formula	symmetry	system	theory	remark	result	expt.
La8Ir24ZnGa15	Cmm2	-	r²SCAN	-	calculated density 13.40 g/cm³; decomposition energy (negative if stable) 0 meV per atom; cohesive energy per atom 5.87 eV/atom; electronic DOS g(EF) 0.56 per eV per atom	-
Cd3Al2Ge3O12 garnet	-	-	r²SCAN+rVV10	-	G 83 GPa; E-modulus 213 GPa	-
Sb2Se2S	R-3m	-	the single-layer tool (HSE06, on r²SCAN+D4's structure)	-	HSE06 energy gap of a single layer in vacuum 1.03 eV	-
La2Rh2In	C2/c	(101) surface	r²SCAN	-	surface energy γ 0.9 J m-2	-
Zr27Ti26WC54	P-1	-	r²SCAN	-	calculated density 6.01 g/cm³; decomposition energy (negative if stable) 61 meV per atom; cohesive energy per atom 7.35 eV/atom; electronic DOS g(EF) 0.14 per eV per atom	-
YCu3Cr4O12	Im-3	-	HSE06	-	calculated smallest valence-to-conduction band separation at the same k-point 1.58 eV	-
OsSbTe	P21/c	-	the study of doping limits (r²SCAN+rVV10, against HSE06's band edges)	-	depth of the n-type pinning level below the bottom of the conduction band 0.56 eV; p-type pinning energy relative to the VBM 0.29 eV	-
OsBe15Sn16As32	P-4	-	r²SCAN	-	largest atomic magnetic moment 0.53 μB; net magnetization 0.00 T; unsigned degree of spin polarisation at EF 0.00 %; ferromagnetic stabilization energy relative to the lowest competing magnetic order -25 meV per magnetic atom	-
InAl2N3(100) slab	Cmc21	-	r²SCAN+rVV10	-	electron affinity Eea calculated with a semilocal XC functional 3.14 eV; VBM depth below vacuum (semi-local functional) 5.89 eV	-
fersmite (calcium metaniobate)	-	gap: G0W0	the Bethe-Salpeter equation (on r²SCAN's bands, from G0W0's gap)	-	calculated excitation energy of the lowest bright exciton (using the G0W0 quasiparticle gap) 4.92 eV	-
CuHg2BSe4	I-4	-	the study of doping limits (r²SCAN, against HSE06's band edges)	-	depth of the n-type pinning level below the bottom of the conduction band 0.25 eV; p-type pinning energy relative to the VBM -0.02 eV; lower of the two doping limits, each measured into the gap from its band edge -0.02 eV	-
SrLa2SnO6	R-3	-	a calculation of Ce³⁺'s light (r²SCAN+U ΔSCF and a learned potential's force constants)	in a strongly distorted host	width of each of the two Ce³⁺ emission bands at 300 K 487 meV	-
Ag7Cu(P2O7)4	C2	-	r²SCAN, with HSE06's ε∞	-	wavenumber of the highest vibrational mode at the Brillouin zone center with TO–LO splitting 1238 cm-1	-
Ag8RhV7F48	R-3	-	r²SCANh	-	calculated density 4.11 g/cm³; decomposition energy (negative if stable) 4 meV per atom	-
K2MnO3	Cmcm	-	r²SCAN	-	surface oxygen vacancy formation energy 3.49 eV	-
orthorhombic lanthanum scandate	Pnma	-	PBE0	-	calculated smallest valence-to-conduction band separation at the same k-point 6.63 eV; calculated electronic band gap Eg with SOC included 6.61 eV; calculated density 5.81 g/cm³; decomposition energy (negative if stable) -46 meV per atom	band gap = 6.0 eV (onset of optical conductivity), density = 5.786 g/cm³ (perovskite, from unit-cell volume)